DFT results

Formula  Space group  Functional  Result  experiment
MgO  F-43m  PET-MAD-S 1.6 (machine-learned potential)  shear modulus (VRH average) 50.47 GPa; modulus of elasticity (Hill average) 133.1 GPa; elastic modulus C11 151.5 GPa; elastic modulus C12 107.9 GPa; elastic modulus C44 87.58 GPa  MgO (Fm-3m): Young's modulus = 303.4 GPa (ceramic); MgO (periclase, Fm-3m): shear modulus = 130.8 GPa (298 K)
GeSi3  P3m1  MACE-MPA-0 (machine-learned potential)  shear modulus (VRH average) 49.72 GPa; modulus of elasticity (Hill average) 123.9 GPa; elastic modulus C11 149.7 GPa; elastic modulus C12 55.07 GPa; elastic modulus C13 33.64 GPa; elastic modulus C33 189.5 GPa  -
β-HgS  F-43m  Stillinger-Weber (force field)  shear modulus (VRH average) 24.21 GPa; modulus of elasticity (Hill average) 64.98 GPa; elastic modulus C11 92.77 GPa; elastic modulus C12 56.49 GPa; elastic modulus C44 29.37 GPa; Poisson's ratio νH in the Hill approximation 0.342  C11 = 81.3 GPa (cubic), C12 = 62.2 GPa (cubic), C44 = 26.4 GPa (cubic)
MoTaN2  P-3m1  PET-OMat-S (machine-learned potential)  shear modulus (VRH average) 205.1 GPa; modulus of elasticity (Hill average) 512.7 GPa; elastic modulus C11 523.5 GPa; elastic modulus C12 214.4 GPa; elastic modulus C13 226.8 GPa; elastic modulus C33 724.4 GPa  -
ordered Hf0.25Zr0.75O2  C222  MACE-MPA-0 (machine-learned potential)  shear modulus (VRH average) 35.01 GPa; modulus of elasticity (Hill average) 97.72 GPa; highest Γ-point phonon frequency of the simulation cell 688.1 cm-1  -
Li6AsPO8  Pm  MACE-MPA-0+D3(BJ) (machine-learned potential)  shear modulus (VRH average) 41.18 GPa; modulus of elasticity (Hill average) 104.8 GPa; highest Γ-point phonon frequency of the simulation cell 967.2 cm-1; ΔH_mix relative to Li3PO4 (Pmn21) and Li3AsO4 (Pmn21) -0.806 meV per atom; Poisson's ratio νH in the Hill approximation 0.273; longitudinal wave speed cL in a polycrystal 6.841 km/s  -
BiSbP2O10  P-1  MACE-MPA-0 (machine-learned potential)  shear modulus (VRH average) 38.18 GPa; modulus of elasticity (Hill average) 95.46 GPa; highest Γ-point phonon frequency of the simulation cell 976.9 cm-1  -
LaKC2O6  Cm  MACE-MPA-0+D3(BJ) (machine-learned potential)  shear modulus (VRH average) 18.66 GPa; modulus of elasticity (Hill average) 46.74 GPa; Poisson's ratio νH in the Hill approximation 0.253; longitudinal wave speed cL in a polycrystal 3.974 km/s; transverse wave speed cT in a polycrystalline solid 2.286 km/s; θD from the mean sound velocity 314.6 K  -
Ga4Sb3As  P-43m  PET-OMAD-S (machine-learned potential)  shear modulus (VRH average) 29.63 GPa; modulus of elasticity (Hill average) 74.71 GPa; ΔH_mix relative to GaSb (F-43m) and GaAs (F-43m) 15.21 meV per atom  -
Cd4SeS3  P-43m  DFT (PBE)  shear modulus (VRH average) 16.60 GPa; modulus of elasticity (Hill average) 44.97 GPa; ΔH_mix relative to CdS (F-43m) and CdSe (F-43m) 4.720 meV per atom  -
low cristobalite (SiO2)  -  MACE-MPA-0 (machine-learned potential)  shear modulus (VRH average) 40.33 GPa; modulus of elasticity (Hill average) 68.23 GPa; elastic modulus C11 55.40 GPa; elastic modulus C12 7.15 GPa; elastic modulus C13 -4.13 GPa; elastic modulus C33 49.56 GPa  shear modulus = 39.1 GPa (low cristobalite), Young's modulus = 65 GPa (low cristobalite, 296 K), C11 = 59.4 GPa (single crystal, Brillouin scattering), C12 = 3.8 GPa (Brillouin scattering), C13 = -4.4 GPa (single crystal, Brillouin scattering), C33 = 42.4 GPa (Brillouin scattering)
Sc4AlY2N7  C2/m  PET-OMAD-S (machine-learned potential)  shear modulus (VRH average) 133.0 GPa; modulus of elasticity (Hill average) 323.5 GPa; highest Γ-point phonon frequency of the simulation cell 683.9 cm-1; ΔH_mix relative to Y3Sc4N7 (C2/m) and Al3Sc4N7 (C2/m) 58.69 meV per atom  -